Crystal  Space group  System  lab value  Theory  Remark  Result
monoclinic PbSi$_{3}$C$_{2}$Ge$_{2}$  Pm  under uniaxial strain of +1% in the [001] direction  -  PBEsol  -  density of electronic states g(E) within roughly 0.4 eV on either side of the Fermi level 0.205 states/eV per atom
tetragonal MnIn$_{2}$F$_{4}$  I4/mmm  -  -  r2SCAN+rVV10  -  maximum atom-resolved spin moment 4.201 μ_B
trigonal Sn$_{2}$S$_{3}$Se  P3m1  -2.4% isotropic strain within the (0001) plane  -  PBE+D3(BJ)  -  strain perpendicular to the (0001) plane 1.798 %
trigonal AlCuNi  P3m1  -  -  MACE-MPA-0 (machine-learned potential)  -  Voigt–Reuss–Hill shear modulus 48.40 GPa; VRH Young's modulus 129.3 GPa; elastic constant C$_{11}$ 197.9 GPa; elastic constant C$_{12}$ 89.94 GPa; elastic constant C$_{13}$ 86.61 GPa; elastic constant C$_{33}$ 264.5 GPa
HfZr7N8  I4/mmm  -  -  PET-OMat-S (machine-learned potential)  -  Voigt–Reuss–Hill shear modulus 129.9 GPa; VRH Young's modulus 330.1 GPa; elastic constant C$_{11}$ 489.4 GPa; elastic constant C$_{12}$ 114.8 GPa; elastic constant C$_{13}$ 115.2 GPa; elastic constant C$_{33}$ 489.9 GPa
rhombohedral CrTa$_{4}$C$_{5}$  R$\bar{3}$m  -  -  PBE  -  density of electronic states g(E) within roughly 0.2 eV on either side of the Fermi level 0.338 states/eV per atom; spin polarization P close to the Fermi level 11.86 %; maximum atom-resolved spin moment 1.722 μ_B
MgZnO2  R-3m  -1% uniaxial strain along [0001]  -  PBEsol  doubtful  extraordinary minus ordinary refractive index -0.046
Zr2Ag  I4/mmm  -  volume = 21.08 Å³/atom (diffraction)  PBE  -  mean atomic volume 21.5 A^3/atom